compound; space group; case; method; result; measured
CaCo2Ge2; I4/mmm; (116) surface; r2SCAN meta-GGA; specific surface energy 1.3 J/m^2; -
O3-NaScO2; R-3m; -; revTPSS; volume 12 Å³ per atom; volume 11.77 Å³/atom (diffraction)
Cu1 Mn1 O6 Te1; Pc, No. 7; (010)-oriented surface; r2SCAN meta-GGA; workfunction 7.2 eV; -
barium ruthenium oxide (Ba3Ru2O7); I4/mmm, No. 139; -; r2SCAN meta-GGA; "crystal density 6.99 g/cm³; energy relative to the most stable decomposition products 10 meV atom⁻¹; crystal binding energy relative to isolated atoms 5.41 eV per atom; D(EF) 0.17 per eV per atom"; -
TaCo2Pd intermetallic; R-3m, No. 166; double counting: fixed, kelvin: 600; PBEsol+DMFT at 600 K with a fixed double counting, paramagnetic; "DMFT spectral gap in the paramagnetic state 0.0 eV; DMFT quasiparticle mass enhancement m*/mb 1.61; electronic specific heat coefficient γ per formula unit from dynamical mean-field theory 16.5 mJ/(mol K²); largest long-lived local moment along one axis in paramagnetic DMFT 0.30 μ_B; largest unscreened (instantaneous) local moment along one axis within DMFT 1.47 μ_B"; -
yttrium iron aluminum silicide (Y3FeAl3Si2); P-62m, No. 189; -; GGA-PBEsol; net magnetization 0.0 μB/atom; -
Mg6 O8 Si1; Fm-3m, No. 225; -; r2SCAN meta-GGA; net magnetization 0.0 μB/atom; -
Zr3Co2 intermetallic; C2/m, No. 12; -; r2SCAN meta-GGA; "crystal density 7.24 g/cm³; energy relative to the most stable decomposition products 63 meV atom⁻¹; crystal binding energy relative to isolated atoms 5.50 eV per atom; D(EF) 0.73 per eV per atom"; -